DFT results

- KH (space group Fm-3m): GGA-PBEsol bulk modulus K 15 GPa [measured: bulk modulus = 15.6 GPa (powder, high-pressure X-ray diffraction)]
- Mn3CoCu2Al6 (space group P4/mmm): SevenNet-0 (machine-learned potential) bulk modulus K 130 GPa
- Cd3HgSe2Te2 (space group Pmm2): Stillinger-Weber (force field) bulk modulus K 47 GPa
- double perovskite barium yttrium tantalate (space group Fm-3m): r²SCAN bulk modulus K 151 GPa [measured: bulk modulus = 157 GPa (powder, synchrotron X-ray diffraction in a diamond anvil cell)]
- CsCl-type SiRu (space group Pm-3m), on the lattice of AlRu: rev-vdW-DF2 bulk modulus K 189 GPa
- Si4 Ta3 Zr1 (space group Pm): PET-OMAD-S (machine-learned potential) bulk modulus K 174 GPa
- NbMo3C2N2 (space group Pmm2): PET-MAD-S 1.6 (machine-learned potential) bulk modulus K 270 GPa
- K4 O6 Sb1 Ta1 (space group P3): GGA-PBE bulk modulus K 37 GPa
- potassium trichlorocadmate (KCdCl3) (space group Pm-3m): PW91 bulk modulus K 31 GPa
- zinc-blende MgSe (space group F-43m): r²SCAN+D4 bulk modulus K 51 GPa [measured: MgSe (Fm-3m): bulk modulus = 62.8 GPa (powder, energy-dispersive X-ray diffraction under pressure)]
- galena (PbS) (space group Fm-3m): optB88-vdW bulk modulus K 52 GPa [measured: bulk modulus = 52.9 GPa]
- Ba2 Hf1 O6 Zr1 (space group P4/mmm): PBEsol+U bulk modulus K 166 GPa